* Mg2Cd2STe3 [Cm, no. 8]: DFT-HSE06 electron effective mass 0.17 m₀
* MgHgSi2Sb4 [I-4, no. 82]: DFT-PBEsol modulus of rigidity (Hill average) 21.36 GPa, Hill-averaged Young's modulus 56.01 GPa, second-order elastic constant C11 70.99 GPa, second-order elastic constant C12 39.43 GPa, second-order elastic constant C13 40.22 GPa
* Mg4Rh2SnGe [P-6m2]: DFT-PBEsol volume per atom 18.1 Å³/atom
* TiTa3N4 [P-6m2, no. 187]: HSEsol density of states within about 0.2 eV of the Fermi energy 0.314 states/eV per atom
* K2NaLiS2 [P-4m2]: PET-MAD-S 1.6 (machine-learned potential) (remark: without LO-TO splitting) maximum zone-center phonon frequency (no LO-TO splitting) 309 cm-1
* AlGaS5 [I-4]: DFT-HSE06 volume per atom 21.3 Å³/atom
* B1 titanium carbide, uniaxially strained by -1.5% along [001]: GFN1-xTB (tight binding) total energy per atom referenced to zero strain 2.605 meV/atom, uniaxial stress (tension positive) -5.830 GPa
* Li2LuBiTe4 [P2/m, no. 10]: optB88-vdW hole conductivity effective mass (directional harmonic mean) 0.281 m₀
* MoFe3Si2 [P4/mmm], +1.6% uniaxial strain along [001], other dimensions held: DFT-PBEsol calculated bandgap energy 0.00 eV
* LiPbF3 [R3m, no. 160]: PET-MAD-S 1.6 (machine-learned potential) ΔH_f -2.82 eV/atom
* TaTiHf4Si4 [P4/m, no. 83]: SCAN+rVV10 volume per atom 16.8 Å³/atom
* CaPdGa2Si [I4mm, no. 107]: DFT (LDA) ΔH_f -0.64 eV/atom
* ScTiAg2 [Pmma, no. 51]: DFT-PBEsol ΔH_f -0.08 eV/atom
* half-Heusler ZrIrSb: MN12-L calculated E_g^dir 2.074 eV; vs measured: smallest direct gap = 1.9 eV (powder, diffuse reflectance)
* TaRh2 [Cmmm, no. 65], (001) biaxial strain, ε = +1.6%: DFT-HSE06 calculated bandgap energy 0.00 eV
* Ga5PAs3Sb [Imm2, no. 44]: DFT-r2SCAN (remark: doubtful) hole conductivity effective mass (directional harmonic mean) 0.124 m₀
* Ti4PtZn [Cmmm, no. 65]: BLYP density of states within about 0.2 eV of the Fermi energy 0.930 states/eV per atom
* MgHg4Se2Te3 [R3m, no. 160], with the lattice vectors of CdHg4Se2Te3: PBE0 calculated bandgap energy 0.58 eV
* Ta2Nb2CN [P3m1, no. 156], (11-20) biaxial strain, ε = +1%: r²SCAN+SOC volume per atom 13.9 Å³/atom
* Cd2YSbO6 [R3]: DFT-HSE06 calculated bandgap energy 3.51 eV
* Cu2HgSnSe3Te [Cm, no. 8]: rVV10 density of states within about 0.2 eV of the Fermi energy 0.089 states/eV per atom
* MoAuZn [P4mm, no. 99]: DFT-HSE06 calculated bandgap energy 0.00 eV
* GeNb3C3Sn [Pmm2, no. 25]: r²SCAN+rVV10 lattice parameter a 3.470 Å, b-axis length 3.484 Å, unit-cell edge length c 11.11 Å, crystal density 6.258 g cm⁻³, mean nearest-neighbour distance 2.149 Å, minimum first-shell coordination distance d_min of C 2.029 Å
* chalcopyrite CuBSe2: rVV10 volume per atom 17.7 Å³/atom